DFT results

formula, space group, case, measured, theory, remark, result
AgCu₂In, "F4̄3m, no. 216", at p = 4 GPa, -, PBE, -, mean density of states in a window of roughly ±0.2 eV centred on E_F 0.270 states/eV per atom; average Fermi velocity 12.81 10⁵ m/s
beta-Sn, -, +1% isotropic strain within the (001) plane, -, revTPSS, -, mean density of states in a window of roughly ±0.2 eV centred on E_F 0.468 states/eV per atom; average Fermi velocity 13.02 10⁵ m/s
ScAl₃N₄, "P4̄3m, no. 215", -, -, PBE+D2, doubtful: it includes the strain energy of another functional's geometry, heat of formation -1.50 eV atom⁻¹
pyrophanite (MnTiO₃), -, -4.5% isotropic strain within the (0001) plane, "unstrained MnTiO3 (R-3): ordered moment = 4.529 μB (for Mn, 5 K, neutron powder diffraction)", r2SCAN, -, "reciprocal of the direction-averaged inverse hole effective mass 2.103 m_e; maximum site-projected spin moment 4.370 Bohr magnetons; E_strained − E_unstrained 53.65 meV per atom; average in-plane normal stress (+ tensile, − compressive) -17.99 GPa"
PbTiO2S, P4/mmm, at 5 GPa, -, PBEsol, without LO-TO splitting, maximum zone-center phonon frequency (no LO-TO splitting) 414 1/cm
BaSr₂Ti₃O₉, "P3̄m1, no. 164", +1% isotropic strain within the (0001) plane, -, SevenNet-0 (machine-learned potential), -, atomic volume 12.7 Å3/atom
SnGeSi₂O₈, "P1, no. 1", "+1.5% strain along the [001] axis, no transverse cell relaxation", -, HSE06@PBE, -, calculated bandgap 5.25 eV
LiCuO2, C2/m, at 2.5 GPa, -, PBEsol, -, lattice parameter a 5.630 Å; cell parameter along the b axis 2.699 Å; c-axis lattice parameter 5.477 Å; density 4.719 g/cc; mean nearest-neighbor separation 1.889 Å; shortest Li–neighbor distance in the first coordination shell 2.067 Å
Pb₅C₄Ge, "P3m1, no. 156", at p = 2 GPa, -, r2SCAN, -, mean density of states in a window of roughly ±0.2 eV centred on E_F 0.217 states/eV per atom
Fe2Au3Ni3, P-4m2, -, -, SCAN, doubtful: it includes the strain energy of another functional's geometry, heat of formation 0.00 eV atom⁻¹
SnCSi₆, "R3m, no. 160", -, -, LDA, -, heat of formation 0.27 eV atom⁻¹
HfZr₂O₆, "C2, no. 5", uniaxially strained by +1.2% along [100], -, PBE, -, atomic volume 25.4 Å3/atom